Calculated properties

## Si<sub>2</sub>CGe (P6<sub>3</sub>mc)
r²SCAN results
lattice constant a: 3.459 Å
lattice constant c: 11.76 Å
density: 3.838 g/cm³
mean distance to the nearest neighbour: 2.041 Å

## Cr3Ge (Pm-3n)
r²SCAN results
lattice constant a: 4.547 Å
density: 8.078 g/cm³
mean distance to the nearest neighbour: 2.340 Å
shortest distance from Cr to its first shell of neighbours: 2.273 Å
longest distance from Cr to its first shell of neighbours: 2.784 Å
expt.: a = 4.61 Å (cubic), density 7.68 g/cm³ (cubic)

## marcasite-type RuN<sub>2</sub>
GGA-PBEsol results
lattice constant a: 4.061 Å
lattice constant b: 4.858 Å
lattice constant c: 2.673 Å
density: 8.128 g/cm³
mean distance to the nearest neighbour: 1.575 Å
shortest distance from Ru to its first shell of neighbours: 2.042 Å
expt.: a = 4.073, b = 4.888, c = 2.707 Å (on the paper's own axes)

## Sn<sub>3</sub>Si<sub>7</sub> (Imm2)
r²SCAN results
lattice constant a: 4.047 Å
lattice constant b: 4.091 Å
lattice constant c: 29.07 Å
density: 3.812 g/cm³
mean distance to the nearest neighbour: 2.465 Å

## CsInS<sub>2</sub> (C2/c)
r²SCAN results
remark: doubtful: two programs disagree under PBEsol
lattice constant a: 8.274 Å

## AlGe2Sb (I-42d), -0.8% biaxial strain in the (001) plane
HSE results
lattice constant a: 5.898 Å
lattice constant c: 12.05 Å
density: 4.657 g/cm³
mean distance to the nearest neighbour: 2.535 Å
shortest distance from Ge to its first shell of neighbours: 2.494 Å
longest distance from Ge to its first shell of neighbours: 2.657 Å

## PdCu<sub>4</sub> (I4/m), uniaxially strained by +0.75% along [001]
r²SCAN results
lattice constant a: 5.745 Å
lattice constant c: 3.702 Å
density: 9.802 g/cm³
mean distance to the nearest neighbour: 2.522 Å
shortest distance from Pd to its first shell of neighbours: 2.586 Å
longest distance from Pd to its first shell of neighbours: 2.601 Å

## Co<sub>2</sub>Fe (C2/c)
GGA-PBEsol results
lattice constant a: 7.325 Å
lattice constant b: 4.308 Å
lattice constant c: 4.759 Å
density: 8.996 g/cm³
mean distance to the nearest neighbour: 2.441 Å
β of the conventional cell: 121.4 °

## CaIn<sub>2</sub>O<sub>4</sub> (Cmcm)
HSE results
lattice constant a: 3.199 Å
lattice constant b: 10.56 Å
lattice constant c: 10.46 Å
density: 6.276 g/cm³
mean distance to the nearest neighbour: 2.164 Å
shortest distance from Ca to its first shell of neighbours: 2.288 Å

## CaAt<sub>2</sub> (P-3m1)
HSE06+D3 results
lattice constant a: 4.590 Å
lattice constant c: 7.371 Å
density: 5.679 g/cm³
mean distance to the nearest neighbour: 3.235 Å
mean distance from At to its 3 nearest neighbours: 3.235 Å

## thortveitite (Sc2Si2O7) (C2/m)
r²SCAN results
lattice constant a: 6.513 Å
lattice constant b: 8.499 Å
lattice constant c: 4.688 Å
density: 3.386 g/cm³
mean distance to the nearest neighbour: 1.708 Å
β of the conventional cell: 102.8 °
expt.: a = 6.503, b = 8.498, c = 4.682 Å (structure refinement, on the paper's own axes), density 3.3 g/cm³ (thortveitite)

## MgPb2I6 (C2/m)
r2SCAN+D3(BJ) results
lattice constant a: 16.25 Å
lattice constant b: 4.404 Å
lattice constant c: 10.52 Å
density: 5.447 g/cm³
mean distance to the nearest neighbour: 3.067 Å
β of the conventional cell: 103.5 °

## BeZnS<sub>2</sub> (P-4m2), (001) biaxial strain, ε = +1.5%
r²SCAN results
lattice constant a: 3.664 Å
lattice constant c: 5.111 Å
density: 3.352 g/cm³
mean distance to the nearest neighbour: 2.197 Å
shortest distance from Zn to its first shell of neighbours: 2.316 Å
longest distance from Zn to its first shell of neighbours: 2.316 Å

## Ga<sub>3</sub>Al<sub>2</sub>BAs<sub>6</sub> (P3m1), (0001) biaxial strain, ε = +0.8%
HSE results
lattice constant a: 3.952 Å
lattice constant c: 19.22 Å
density: 4.621 g/cm³
mean distance to the nearest neighbour: 2.367 Å
shortest distance from As to its first shell of neighbours: 2.061 Å
longest distance from As to its first shell of neighbours: 2.467 Å

## PrRhSi (P4/nmm)
GGA-PBEsol results
lattice constant a: 4.035 Å
lattice constant c: 7.001 Å
density: 7.921 g/cm³
mean distance to the nearest neighbour: 2.627 Å

## BaTiP2S8 (P-3), +1.5% biaxial strain in the (0001) plane
r²SCAN results
lattice constant a: 6.054 Å
lattice constant c: 8.560 Å
density: 3.077 g/cm³
mean distance to the nearest neighbour: 2.198 Å
shortest distance from Ba to its first shell of neighbours: 3.477 Å
longest distance from Ba to its first shell of neighbours: 3.506 Å